Simulation summary

crystal; space group; system; method; result; experiment
BiAgO₂; R3̄m; -; optB88-vdW; "shear modulus (Hill average) 22.04 GPa; Young's modulus (Hill average) 60.83 GPa; elastic constant C11 111.4 GPa; elastic constant C12 50.86 GPa; elastic constant C13 72.07 GPa"; -
AlInCu₂O₄; P3̄m1; at 3 GPa; SevenNet-l3i5+D3(BJ) (machine-learned potential); volume 12 Å³/atom; -
Ruddlesden–Popper V₂Sr₃O₇; I4/mmm; +1% uniaxial strain along [001]; PBEsol; volume 12 Å³/atom; -
rutile tin dioxide; -; -; GW (G0W0 from PBE); calculated smallest direct gap 2.182 eV; band gap = 3.6 eV (0 K)
Al₅AgS₈; F4̄3m; -; HSE06; calculated band gap 2.3 eV; -
TaHf₆B₇; C2/m; -; PET-OMat-S (machine-learned potential); formation energy -0.5 eV/atom; -
w-boron nitride; P6₃mc; -; PBE; "shear modulus (Hill average) 385.0 GPa; Young's modulus (Hill average) 858.8 GPa; elastic constant C11 928.2 GPa; elastic constant C12 127.8 GPa; elastic constant C13 55.09 GPa"; "BN (cubic (c-BN), F-43m): shear modulus = 405 GPa; BN (hexagonal, P63/mmc): Young's modulus = 84 GPa (ceramic)"
TiVSi₂; Cmmm; -; vdW-DF-cx; density of states within about 0.2 eV of the Fermi level 0.641 states/eV per atom; -
Mn₄Se₃Te; Pmm2; -3.6% uniaxial strain along [100]; PBE; "lattice constant a 3.718 Å; lattice constant b 6.292 Å; lattice constant c 6.760 Å; density 6.134 g/cm³; mean distance to the nearest neighbour 2.662 Å; shortest distance from Mn to its first shell of neighbours 2.621 Å"; -
Al₃ScN₄; C2/m; -; GLLB-SC; mean electron effective mass 0.84 m_e; -
berlinite (AlPO4); P3121; -0.8% biaxial strain in the (11-20) plane; r2SCAN; volume 13 Å³/atom; unstrained AlPO4 (P3221): volume = 12.88 Å³/atom (298 K, diffraction)
HfIn₂SiO₇; Cm; -; PBEsol; volume 14 Å³/atom; -
Sn₂Ge₃Te₅; C2/m; +1.5% biaxial strain in the (001) plane, other dimensions held; PBEsol; "mean distance to the nearest neighbour 2.997 Å; shortest distance from Ge to its first shell of neighbours 2.956 Å; longest distance from Ge to its first shell of neighbours 3.055 Å"; -
TaNbV2O10; P4; +1.6% uniaxial strain along [001]; PBEsol; calculated smallest direct gap 1.767 eV; -
C11b Ni₂Ta; -; +1.5% biaxial strain in the (100) plane; PBE; "lattice constant c 8.009 Å; density 12.33 g/cm³; mean distance to the nearest neighbour 2.605 Å; shortest distance from Ta to its first shell of neighbours 2.605 Å; longest distance from Ta to its first shell of neighbours 2.675 Å; strain normal to the (100) plane -2.018 %"; unstrained Ni2Ta (Cr2Al type, I4/mmm): a = 3.16, c = 7.95 Å (X-ray powder diffraction)
Zn₂MgTe₃; P3m1; -; HSE06@PBE; calculated smallest direct gap 2.256 eV; -